CsLu7S11 (Cmce, #64) by HSE06 → volume per atom 25.6 Å3/atom; vs lab value: volume 25.13 Å³/atom (293 K, diffraction)
theta-iron carbide by optB86b-vdW → net spin moment 1.34 μ_B/atom; vs lab value: saturation moment per atom 1.2 μB (cementite, 291 K, average per Fe atom at 18 C)